Calculated properties

Crystal; Symmetry; Case; Method; Remark; Result; experiment
Al2CS; R-3m; -; r2SCAN; -; "shear modulus of elasticity 27 GPa; Young's modulus E 67 GPa"; -
3R-NbS2; -; -; r2SCAN+rVV10; -; "theoretical density 4.41 g/cm3; ΔE vs. competing phases -2 meV per atom; cohesive energy Ec 5.51 eV/atom"; "density 4.4 g/cm³ (rhombohedral, 298 K); NbS2 (phase not stated): cohesive energy 5.68 eV per atom"
Ba2CoTeO6; C2/m; -; r2SCAN+U; -; "theoretical density 6.63 g/cm3; ΔE vs. competing phases -52 meV per atom"; -
LiZnP; F-43m; (111) surface; r2SCAN+rVV10; may be polar; surface energy γ 0.86 J/m²; -
Sb2TeI; R-3m; -; HSE06; without spin-orbit coupling; calculated Eg 0.00 eV; -
Cu2BeGeS4; I-42m; -; HSE06; -; ΔEf -0.61 eV/atom; -
SrPt2Zn9; I41/amd; (110) surface; the study of adsorption in HSE06+D4 (starting from r2SCAN's structures); -; "energy of adsorption of OH from the D4-corrected HSE06 hybrid functional -1.23 eV; Cl adsorption energy (HSE06+D4) -2.05 eV; ΔΔE_ads(Cl − OH) with the D4-corrected HSE06 hybrid functional -0.82 eV"; -
hexagonal Sb2Te; -; -; r2SCAN+rVV10; -; ΔEf -0.07 eV/atom; -
Ba2WO5; Pnma; -; HSE06; -; calculated Eg 4.27 eV; band gap 3.9 eV (powder, UV-vis diffuse reflectance)
InSiTe3; P-31m; -; HSE06+D3; -; ΔEf -0.28 eV/atom; -
LiAlMo2O8; P-1; -; r2SCAN+rVV10; -; "interband spacing to the next-higher band at the electron band edge 0.27 eV; minimum splitting between the top two valence bands near the VBM 0.00 eV; mh* along the lightest direction 5.59 mₑ; hole effective mass in the heaviest direction 16.57 mₑ; splitting between the spin-up and spin-down valence band maxima 0.00 eV; VB1–VB2 splitting at the VBM 0.12 eV"; -
hcp Gd(10-11) slab; P6_3/mmc; -; r2SCAN; -; "meta-GGA (r2SCAN) adsorption energy for *H -1.03 eV; meta-GGA (r2SCAN) adsorption energy for *N -3.39 eV; hydrogen adsorption energy minus nitrogen adsorption energy with the r2SCAN meta-GGA functional 2.358 eV"; -
NbSn2(0 1 0) slab; Fddd; -; r2SCAN; -; surface energy γ 1.18 J/m²; -
CaHf2P3; P6_3/mmc; -; r2SCAN; -; magnetic moment per atom 0.00 μ_B/atom; -
Ag8Mg16InAl7Te32; I-42m; -; HSEsol; -; ΔEf -0.73 eV/atom; -
Na2PdS2; Cmc2_1; -; r2SCAN; -; ΔEf -1.01 eV/atom; -
HfS; P4/nmm; -; r2SCAN; -; mean atomic volume 17.5 Å3/atom; -
ZnMoO4; P-1; -; DD-r2SCANH with spin-orbit coupling; -; calculated Eg 6.46 eV; optical gap 3.96 eV (roughly, as the cut-off of a 2 mm thickness, at an unstated temperature, by optical transmission, on a single crystal)
Sc4SbS3; P63/mmc; -; r2SCAN+rVV10; -; "theoretical density 4.31 g/cm3; ΔE vs. competing phases 33 meV per atom; cohesive energy Ec 5.49 eV/atom; Fermi-level density of states 0.52 per eV per atom"; -
Zr3Bi(1 1 0) slab; I-4; -; r2SCAN; -; surface energy γ 1.22 J/m²; -
Pd2PtCd(0 2 1) slab; Cmmm; -; r2SCAN; -; surface energy γ 1.33 J/m²; -
Cu2InS3; Fdd2; -; r2SCAN; -; "shear modulus of elasticity 26 GPa; Young's modulus E 70 GPa"; -
BiSc3S6; P21/m; -; r2SCAN; -; ΔEf -1.71 eV/atom; -
HgZn2Se3; Cc; -; r2SCAN+D4; -; bulk modulus 62 GPa; -
Y5Ga2Sb; I4/mcm; -; r2SCAN; -; "shear modulus of elasticity 31 GPa; Young's modulus E 80 GPa"; -
Cd2SiTe4; I-4; -; r2SCAN; -; "shear modulus of elasticity 16 GPa; Young's modulus E 40 GPa"; -
orthorhombic Sb2Se3; -; -; HSE06; -; "calculated Eg^dir 1.44 eV; calculated band-gap energy (incl. SOC) 1.31 eV"; smallest direct gap 1.22 eV, band gap 1.2 eV (orthorhombic, 0 K, approximate)
Ca7Zr4TiO16; Cm; -; r2SCAN; -; "theoretical density 4.34 g/cm3; ΔE vs. competing phases 54 meV per atom; cohesive energy Ec 6.52 eV/atom"; -
TaNbC; P3m1; H interstitial; revTPSS; in a cell of 9 atoms; "interstitial hydrogen binding energy 0.44 eV; ΔV_rel(H_i) 2.2 Å^3"; -
MnFe3Ga2; C2/c; -; r2SCAN; -; "shear modulus of elasticity 63 GPa; Young's modulus E 164 GPa"; -
LiNi2O4; Imma; -; r2SCAN+U; -; surface oxygen vacancy formation energy 1.18 eV; -
LiCuTe; F-43m; -; r2SCANh; -; "calculated Eg^dir 2.14 eV; calculated band-gap energy (incl. SOC) 1.79 eV; theoretical density 5.81 g/cm3; ΔE vs. competing phases -3 meV per atom"; -